| crystal | space group | system | theory | remark | volume [Å³/atom] | expt. |
|---|---|---|---|---|---|---|
| Pb2SiSe4 | P21/c, No. 14 | under uniaxial strain of +3% in the [001] direction | GFN1-xTB (tight binding) | - | 25.5 | unstrained Pb2SiSe4 (P21/c): volume = 27.97 Å³/atom (diffraction) |
| GaTe | P63mc | - | PET-OMat-S+D3(BJ) (machine-learned potential) | - | 29.8 | GaTe (C2/m): volume = 29.94 Å³/atom (diffraction) |
| CoAl3 | Pm-3m | -1.5% uniaxial strain along [111] | r2SCAN | - | 13.2 | - |
| Nb | Im-3m, No. 229 | P = 16 GPa | GFN1-xTB (tight binding) | - | 17.1 | Nb (Im-3m) at ambient pressure: volume = 18.56 Å³/atom (diffraction) |
| alpha-MnTe | - | - | PET-OMat-S (machine-learned potential) | doubtful: it relaxed to a cell whose proportions differ from the given one's by over 8% | 23.3 | volume = 25.20 Å³/atom (diffraction) |
| Sr2NbSnO6 | P4/mmm, No. 123 | - | PBE | - | 14.9 | - |
| rock-salt NbN | - | - | r2SCAN | - | 10.7 | volume = 10.47 Å³/atom (diffraction) |
| GaAlO3 | Cm | at 6 GPa | MACE-MPA-0 (machine-learned potential) | - | 9.9 | - |